DFT results

NaO3Ta (space group No. 161) by GGA-PBEsol => atomic volume 11.9 Å³ per atom [experimental value: NaO3Ta (Pnma): volume = 12.54 Å³/atom (diffraction)]
PdSi (space group No. 198), lattice parameters set to CoSi values by MACE-MPA-0 (machine-learned potential) => modulus of rigidity (Hill average) 155.3 GPa, Young's modulus E in the Hill approximation 425.8 GPa, C11 768.6 GPa, C12 442.2 GPa, C44 150.2 GPa
AuCdPb8 (space group No. 21), lattice parameters set to AuCdIn8 values by GGA-PBEsol (remark: doubtful) => density of states within about 0.2 eV of the Fermi energy 0.312 states/eV per atom
InAl3O6 (space group R3) by revTPSS (remark: doubtful: it includes the strain energy of another functional's geometry) => E_form -2.67 eV atom⁻¹
Co2TiW (space group No. 123) by MACE-MPA-0 (machine-learned potential) => bulk modulus B_0 221 GPa
CoInNi (space group No. 156), under biaxial strain of +2% in the (0001) plane by LAK => magnetic moment 0.64 μ_B/atom
Pt2Cu3 (space group R-3m), +2% biaxial strain in the (11-20) plane, other dimensions held by MEAM (force field) => E(ε) − E(0) 12.75 meV atom⁻¹, average of the two in-plane principal stresses (tension taken as positive) 7.180 GPa
AgCs4LiO8V2 (space group No. 8), +3% strain applied along the [100] axis by MACE-MPA-0 (machine-learned potential) => atomic volume 21.4 Å³ per atom
C5Ta4Zr (space group No. 166) by GGA-PBE => density of states within about 0.2 eV of the Fermi energy 0.281 states/eV per atom
KLaO6Ti2 (space group No. 123), space group Cm before optimization by GGA-PBEsol => E_form -3.19 eV atom⁻¹
ordered Hf0.25Zr0.75S2 (space group No. 121) by HSE06@PBE => theoretical lowest direct band-gap energy E_dir 1.997 eV
B2C2HgLi (space group No. 164) by GGA-PBE => atomic volume 10.8 Å³ per atom
AlO3Sc (space group No. 12), under biaxial strain of -0.75% in the (001) plane by LDA => cell length a 10.77 Å, lattice parameter b 2.941 Å, c lattice constant 6.511 Å, theoretical density 3.985 g cm⁻³, average nearest-neighbor distance ⟨d_NN⟩ 1.892 Å, shortest O nearest-neighbour distance 1.780 Å [experimental value: unstrained AlO3Sc (perovskite, Pnma): density = 4.28 g/cm³]
B6Y (space group No. 221) by WC => E_form -0.40 eV atom⁻¹
NaI (space group Fm-3m) by GLLB-SC => harmonic mean of the directional hole effective masses 0.893 m₀
N7Sc4Y3 (space group No. 166), R-3m site ordering, fraction of unlike pairs = 29% by TPSS (remark: doubtful: it includes the strain energy of another functional's geometry) => E_form -1.89 eV atom⁻¹